DFT results

At the GGA-PBE level, Sc₄InN₅ (I4/mmm, #139) shows a formation energy from the elements of -1.44 eV atom⁻¹. At the PET-OMAD-S+D3(BJ) (machine-learned potential) level, InGa₃TeSe₃ (P3m1, #156) shows a formation energy from the elements of -0.40 eV atom⁻¹. At the GGA-PBE level, Rb₂PdCl₄ (P4/mmm, #123) shows a lattice constant a of 7.337 Å, a unit cell dimension c of 4.438 Å, a density of 2.913 g cm⁻³, a mean distance to the closest neighbouring atom of 2.646 Å, a shortest center-to-vertex distance in the Pd coordination polyhedron of 2.335 Å and a distance from Pd to its farthest first-shell neighbor of 2.335 Å. When it is measured, a = 7.228, c = 4.34 Å (quoted from Marchée and van Rosmalen). According to r2SCAN+rVV10, InB₂N₃ (Fmm2, #42) has a calculated min. direct gap of 3.476 eV. At the DFT-LDA level, defect chalcopyrite CdGa₂Se₄ shows a harmonic average of the effective mass of holes over crystal directions of 0.246 m_e. According to r2SCAN meta-GGA, tetragonal SrWO₄ has a volume per atom of 14.7 Å^3/atom. According to GGA-PBE, PtNiGe₂ (Pmc2₁, #26) (+1% [100] uniaxial strain, lateral dimensions fixed) has a mean distance to the closest neighbouring atom of 2.431 Å, a shortest center-to-vertex distance in the Pt coordination polyhedron of 2.473 Å and a distance from Pt to its farthest first-shell neighbor of 2.939 Å. According to DFT-LDA, Ge9Si (I-4m2) (+2.25% shear strain between [001] and [110]) has a mean distance to the closest neighbouring atom of 2.412 Å, a shortest center-to-vertex distance in the Si coordination polyhedron of 2.390 Å and a distance from Si to its farthest first-shell neighbor of 2.407 Å. According to GGA-PBEsol, Zn₄S₂SeTe (Pmm2, #25) (under biaxial strain of -3% in the (010) plane) has a distance from Se to its farthest first-shell neighbor of 2.427 Å and a (010) out-of-plane strain of 2.474 %. At the PET-OMAD-S (machine-learned potential) level, MgCu₂Se₂ (P4̄m2, #115) shows a formation energy from the elements of -0.46 eV atom⁻¹. At the r2SCAN meta-GGA level, Cd6SeSTe4 (C222) shows an electron band mass of 0.09 m_e. At the MACE-MPA-0 (machine-learned potential) level, Ti₂Sn₃O₁₀ (Cmmm, #65) shows an elastic Debye temperature θ_D of 576.9 K. According to GGA-PBEsol, Bi₂O₃ (P3̄m1, #164) has a volume per atom of 15.2 Å^3/atom. When Bi2O3 (P-421c) is measured, the volume is 16.88 Å³/atom (diffraction). At the GGA-PBEsol level, WMo (Cmmm, #65) shows a volume per atom of 15.5 Å^3/atom. According to GGA-PBE, PbCl₂ (Fm3̄m, #225) (+3% strain applied along the [110] axis) has a volume per atom of 29.5 Å^3/atom. When unstrained PbCl2 (Pnma) is measured, the volume is 25.91 Å³/atom (diffraction). At the GFN1-xTB (tight binding) level, Co₄GeSi₃ (R3, #146) (under biaxial strain of +3% in the (0001) plane) shows a total energy per atom referenced to zero strain of 15.36 meV/atom and an average in-plane stress (tensile positive) of 6.515 GPa. At the PBEsol+D3(BJ) level, NaInTe₂ (I4/mcm, #140) (at 1 gigapascals) shows a harmonic average of the effective mass of holes over crystal directions of 0.462 m_e. At the HSE06 hybrid DFT level, ErRh3C (Pm-3m) shows a total magnetic moment per atom of 0.60 Bohr magnetons per atom. At the MACE-MPA-0+D3(BJ) (machine-learned potential) level, monoclinic NiP₂ (C2/c, #15) (remark: without LO-TO splitting) shows a highest phonon wavenumber at q = 0 (without LO–TO splitting) of 401 1/cm. At the r2SCAN+rVV10 level, InGaSeTe (P6̄m2, #187) (+3.6% strain applied along the [112̄0] axis) shows a calculated energy gap of 0.00 eV. At the revTPSS level, Cu2ZnHfS4 (I-4) shows an electron band mass of 0.56 m_e. At the AM05 level, MnRu₃Pt₂Pd₂ (Pmmm, #47) (remark: not the ground state) shows a total magnetic moment per atom of 0.15 Bohr magnetons per atom. At the HSE06@PBE level, Al₂AsSb (R3m, #160) shows a calculated min. direct gap of 1.192 eV. At the MACE-MPA-0 (machine-learned potential) level, ZrSi₃O₈ (C2, #5) (at 9 gigapascals) shows a volume per atom of 10.0 Å^3/atom. At the RPBE level, Al₂PAs (P3m1, #156) (+3% [0001] uniaxial strain, lateral dimensions fixed) shows a calculated min. direct gap of 1.770 eV. At the GGA-PBEsol level, cubic pyrochlore Ca₂Nb₂O₇ (under biaxial strain of -0.5% in the (110) plane) shows a total energy per atom referenced to zero strain of 0.682 meV/atom and an average in-plane stress (tensile positive) of -1.590 GPa. According to PET-MAD-S 1.6 (machine-learned potential), Zr2CN (Pm) has a formation energy from the elements of -1.42 eV atom⁻¹. According to rev-vdW-DF2, ZnSn₃O₄ (P4mm, #99) has a volume per atom of 17.7 Å^3/atom. At the SevenNet-0 (machine-learned potential) level, cubic Laves phase LaAl2 (Fd-3m) shows a volume per atom of 22.5 Å^3/atom. At the MACE-MPA-0 (machine-learned potential) level, InAlSb₂ (P4̄m2, #115) (under biaxial strain of -2.25% in the (001) plane) (remark: without LO-TO splitting) shows a highest phonon wavenumber at q = 0 (without LO–TO splitting) of 290 1/cm. According to GLLB-SC, T2-MgAl2C2 (P-3m1) (-2.4% biaxial strain in the (11-20) plane) (remark: doubtful) has a harmonic average of the effective mass of holes over crystal directions of 0.669 m_e. According to GGA-PBEsol, SiGe (R-3m) (+2% uniaxial strain along [11-20], other dimensions held) has a lowest zone-centre optic mode frequency (negative when imaginary) of 72.53 1/cm.